DFT results

## CuNi (P4/mmm)
EAM (force field) results
mean atomic volume: 11.4 Å^3/atom

## MnP-type PdSi (Pnma), +0.75% biaxial strain in the (001) plane
GGA-PBE results
mean atomic volume: 15.2 Å^3/atom
observed: unstrained PdSi (Pnma): volume 14.51 Å³/atom (diffraction)

## AlNaSi (P4/nmm), +2.25% biaxial strain in the (001) plane
LDA results
mean atomic volume: 20.4 Å^3/atom
observed: unstrained AlNaSi (P4/nmm): volume 21.03 Å³/atom (diffraction)

## ReSTe (P-3m1)
vdW-DF results
mean atomic volume: 23.5 Å^3/atom
observed: ReSTe (F-43m): volume 21.11 Å³/atom (296 K, diffraction)

## 15R-zinc sulfide, +0.5% uniaxial strain along [1-100]
Stillinger-Weber (force field) results
mean atomic volume: 19.8 Å^3/atom
observed: unstrained ZnS (15-layer polytype, R3m): volume 19.85 Å³/atom (diffraction)

## Hf2Ti5N7 (Immm)
PET-OMAD-S (machine-learned potential) results
mean atomic volume: 9.9 Å^3/atom

## Br3Ca2PSn (P4/mmm), +1.5% uniaxial strain along [100]
SevenNet-l3i5 (machine-learned potential) results
mean atomic volume: 29.9 Å^3/atom

## GeSc2SeTe3 (Imm2), at 1.5 GPa
GGA-PBE results
mean atomic volume: 27.4 Å^3/atom

## InLi2Pb (Fm-3m)
GGA-PBE results
mean atomic volume: 21.2 Å^3/atom

## Au2CdPr (Fm-3m), +1.5% biaxial strain in the (001) plane
MACE-MPA-0 (machine-learned potential) results
remark: not the ground state
mean atomic volume: 23.5 Å^3/atom

## CNZr2 (C2/m)
MACE-MPA-0 (machine-learned potential) results
mean atomic volume: 12.7 Å^3/atom

## h-BN (P63/mmc), +3% biaxial strain in the (0001) plane
LDA results
mean atomic volume: 9.4 Å^3/atom
observed: unstrained BN (P63/mmc): volume 9.04 Å³/atom (diffraction)

## AgBrHgI (P3m1), at 3 GPa
PBE+D3(BJ) results
mean atomic volume: 26.6 Å^3/atom

## NbO6SbSn2 (Amm2)
MACE-MPA-0 (machine-learned potential) results
mean atomic volume: 17.5 Å^3/atom

## WMoN2 (P63/mmc), +1% uniaxial strain along [1-100]
LDA results
mean atomic volume: 9.8 Å^3/atom

## cupric oxide (P42/mmc), +1% biaxial strain in the (001) plane
MACE-MPA-0 (machine-learned potential) results
mean atomic volume: 11.3 Å^3/atom
observed: unstrained CuO (C2/c): volume 10.13 Å³/atom (diffraction)